Formula  Symmetry  Case  Functional  Remark  Result  experimental value
MnP-type PtGe (011)  -  sites: 2  RPA, on RPBE's structures  -  RPA adsorption energy of CO -0.35 eV  -
PbGd8O13  R-3m  -  r²SCAN  -  bulk modulus B0 139 GPa  -
hexagonal La2O2S  P-3m1  -  r2SCAN+rVV10  -  E_f -3.50 eV atom⁻¹  formation enthalpy = -1724 kJ/mol, or -3.573 eV/atom (powder, average of compiled experimental values)
Ir5Si3  R-3m  -  MS2  -  net spin moment 0.00 Bohr magnetons per atom  -
intermetallic Ni2Pd4Cu3In3  P4/mmm  -  r²SCAN  -  E_f -0.24 eV atom⁻¹  -
lithium zirconium nitride Li31Zr16N31  P3m1  -  r²SCAN  -  net spin moment 0.00 Bohr magnetons per atom  -
Mo3Co2AsN  Fd-3m  -  r²SCAN  -  shear modulus G 125 GPa; E 327 GPa  -
Ba16Al7TiGeSb7S40  Cm  -  HSEsol  -  calculated Eg (with SOC) 2.00 eV; calculated density 4.07 g/cm^3; energy above the lowest-energy combination of other phases 17 meV/atom  -
bixbyite Dy2O3  -  neutral V(O) defect  r²SCAN  4f moments left out  change in net spin moment caused by a single vacancy 0.00 Bohr magnetons  -
BP  P42/mnm  -  the study of doping limits (r2SCAN+rVV10, against HSE06's band edges)  -  p-type doping limit relative to the valence band maximum -0.99 eV; n-type Fermi-level pinning position below the conduction band edge -1.43 eV  -
cadmium tin oxide CdSn3O7  P-1  -  r²SCAN  -  E_f -1.71 eV atom⁻¹  -
manganese scandium titanium oxide Mn5Sc3Ti4O16  Pm  (001) facet  r²SCAN  may be polar  specific surface energy 1.20 J/m2  -
magnesium zinc scandium sulfide Mg11Zn4ScS16  I4/mmm  -  GGA-PBEsol  -  calculated density 3.29 g/cm^3; energy above the lowest-energy combination of other phases 77 meV/atom; density of states at the Fermi level 0.05 per eV per atom  -
gadolinium tungsten oxide Gd2WO6  P212121  -  r²SCAN  -  E_f -3.24 eV atom⁻¹  Gd2WO6 (C2/c): formation enthalpy = -2824 kJ/mol
terbium vanadium silicide TbVSi  P4/nmm  -  r²SCAN  -  shear modulus G 57 GPa; E 144 GPa  -
strontium yttrium scandium oxide SrYScO4  Pnma  -  r²SCAN  -  mean atomic volume 13.4 Å3/atom  -
W3Te2Se4  Cm  -  r²SCAN  -  mean atomic volume 23.9 Å3/atom  -
barium silver copper telluride BaAgCuTe2  Pnma  -  HSE06+D3  -  E_f -0.95 eV atom⁻¹  -
cobalt gallium arsenide CoGaAs  R-3m  (0001) facet, non-spin-polarized  GGA-PBEsol  -  vacuum work function 4.89 eV  -
lanthanum beryllium germanide LaBe2Ge2  I4/mmm  (001) facet  r²SCAN  -  CH4 adsorption energy ΔE_ads in the molecular state from r2SCAN -0.19 eV  -
hafnium titanium carbide Hf5TiC6  P-3m1  (01-14) facet  r²SCAN  -  specific surface energy 1.82 J/m2  -
palladium selenide Pd15Se2  Pmma  -  r²SCAN  -  calculated density 10.58 g/cm^3; energy above the lowest-energy combination of other phases 28 meV/atom; crystal binding energy relative to isolated atoms 3.99 eV atom⁻¹; density of states at the Fermi level 1.06 per eV per atom  -
strontium tin selenide Sr3Sn2Se5  P-1  -  r2SCAN+rVV10  -  shear modulus G 24 GPa; E 61 GPa  -
Ba5Ir4As4Br2F4  I4/mmm  -  r2SCAN+rVV10  -  net spin moment 0.00 Bohr magnetons per atom  -